Simulation summary

Compound & Symmetry & experiment & Theory & Cell volume per atom [Å^3/atom] \\
\hline
sodium thioantimonate & I$\bar{4}$3m & Na3SbS4 (P-421c): volume = 23.39 Å³/atom (diffraction) & DFT (r2SCAN) & 23.0 \\